tetragonal BaO2: theory against experiment

Volume: lab: 16.52 Å³/atom (diffraction); 16.33 Å³/atom (diffraction) | calculated: PBE0 16.53 Å³/atom; rev-vdW-DF2 16.48 Å³/atom; AM05 16.56 Å³/atom; MACE-MPA-0 (machine-learned potential) 17.41 Å³/atom; DFT-LDA 15.66 Å³/atom; OFR2 16.12 Å³/atom; PBE+D3(BJ) 16.79 Å³/atom; HSE06+D3 15.97 Å³/atom; PET-OMat-S+D3(BJ) (machine-learned potential) 16.85 Å³/atom; revPBE 17.61 Å³/atom; hybrid DFT (HSE06) 16.54 Å³/atom; DFT (r2SCAN) 16.59 Å³/atom; optPBE-vdW 17.01 Å³/atom; HSEsol 15.9 Å³/atom
Highest zone-center phonon (calculated without LO-TO splitting): lab: 843 cm⁻¹ (powder, Raman) | calculated: DFT (PBEsol) 919.4 cm⁻¹; MACE-MPA-0 (machine-learned potential) 921.2 cm⁻¹; r²SCAN0 979 cm⁻¹; r²SCANh 936 cm⁻¹; MACE-MPA-0+D3(BJ) (machine-learned potential) 928.5 cm⁻¹; PBE+D3(BJ) 882.4 cm⁻¹; SevenNet-0 (machine-learned potential) 864 cm⁻¹; PBE0 962 cm⁻¹; DFT (PBE) 875 cm⁻¹; DFT-LDA 939.1 cm⁻¹; DFT (r2SCAN) 910.8 cm⁻¹; hybrid DFT (HSE06) 960 cm⁻¹; r²SCAN+D3(BJ)-ATM 911 cm⁻¹; PET-OMAD-S (machine-learned potential) 885.1 cm⁻¹
Lattice constant c: lab: 6.851 Å (C11, tetragonal); 6.841 Å (CaC2 type); 6.851 Å (tetragonal CaC2 type, 298 K) | calculated: RPBE 7.133 Å; PBE0 6.855 Å; r²SCANh 6.842 Å; revPBE+D3 6.895 Å; r²SCAN+D3 6.828 Å; DFT (PBE) 6.923 Å; revPBE 7.07 Å; DFT (r2SCAN) 6.858 Å; BLYP 7.046 Å; B3LYP 6.952 Å; PBE+D3 6.847 Å; DFT (PBEsol) 6.752 Å; hybrid DFT (HSE06) 6.857 Å; DFT-LDA 6.64 Å
Formation energy: lab: -629.7 kJ/mol, or -2.175 eV/atom (formation enthalpy, 298 K) | calculated: DFT-LDA -2.255 eV/atom; r²SCAN+U+rVV10 -2.202 eV/atom; r²SCAN0 -2.073 eV/atom; DFT (r2SCAN) -2.087 eV/atom; DFT (PBE) -1.883 eV/atom; hybrid DFT (HSE06) -1.912 eV/atom; SevenNet-0 (machine-learned potential) -1.914 eV/atom; PBE+D3 -2.067 eV/atom; RPBE -1.71 eV/atom; BEEF-vdW -2.013 eV/atom; optPBE-vdW -2.176 eV/atom; PBE0 -1.938 eV/atom; RPA@r²SCAN -2.154 eV/atom; DFT (PBEsol) -1.964 eV/atom